Computed values

Compound	Space group	Theory	Remark	Volume [Å³ per atom]	measured
Nb3Te2	Fmmm	rev-vdW-DF2	-	22.3	-
BaCa2La3Ge3Sn3	C2	SevenNet-0 (machine-learned potential)	-	30.4	-
HfOsAs	P-62m	MACE-MPA-0 (machine-learned potential)	-	16.6	-
Fe2Se2S	C2	SevenNet-0 (machine-learned potential)	doubtful: it relaxed to a cell whose proportions differ from the given one's by over 8%	15.8	-
Pd13Ni2	P-1	DFT (r2SCAN)	-	14.5	-
MgZn4Se4S	C2	DFT (r2SCAN)	-	22.7	-
V4Fe5Al	P4/mmm	MACE-MPA-0 (machine-learned potential)	-	11.8	-
CaC2-type BaO2	-	DFT (PBEsol)	-	16.0	volume 16.33 Å³/atom (diffraction)
VFeCo4B8	C2/m	DFT (r2SCAN)	-	7.7	-
Li2PdI6	P-31m	HSE06+D3	-	33.6	-
AlB2-type MoB2	-	PET-OMAD-S (machine-learned potential)	-	8.6	volume 8.27 Å³/atom (diffraction)
Sr2Pd2Ga	Immm	DFT (PBEsol)	-	23.5	-